Simulation summary

Crystal	Space group	System	Method	V/N [Å³/atom]	lab value
MnP-type iron monoarsenide	Pnma	(100)-plane biaxial strain: -0.75%	DFT-PBEsol	12.8	unstrained FeAs (Pnma): volume = 13.81 Å³/atom (diffraction)
cubic cobalt diselenide	Pa-3	+1% uniaxial deformation along [111]	DFT-PBE	16.9	unstrained CoSe2 (Pa-3): volume = 16.76 Å³/atom (diffraction)
WTiSi2	Pmc21	+1.5% uniaxial strain along [010]	PET-OMat-S (machine-learned potential)	14.6	-
AgInSn2	P-6m2	-1% uniaxial strain along [11-20]	DFT-r2SCAN	26.1	-
rhombohedral Al2AsGa2Sb3	R3m	-	DFT-r2SCAN	27.5	-
Nb3Ru2Al7	Fmmm	-1.5% biaxial strain in the (100) plane	DFT-r2SCAN	15.1	-
cubic BaLiO6ScTe	F-43m	-	LDA+U	11.5	-
cubic HfLaLiO6Ti	F-43m	at a pressure of 5 GPa	PET-MAD-S 1.6 (machine-learned potential)	12.2	-
beta-Si3N4	P63/m	+2.4% uniaxial strain along [1-100]	DFT-PBEsol	10.6	unstrained Si3N4 (P63/m): volume = 10.40 Å³/atom (295 K, diffraction)
cubic barium lead oxide	Pm-3m	-	DFT-r2SCAN	15.9	BaPbO3 (C2/m): volume = 15.47 Å³/atom (diffraction)
monoclinic Co3NiSi8	C2/m	-1.2% uniaxial deformation along [001]	GFN1-xTB (tight binding)	13.9	-
tetragonal ordered Hf0.75Zr0.25O2	I-42m	-	MACE-MPA-0 (machine-learned potential)	11.4	-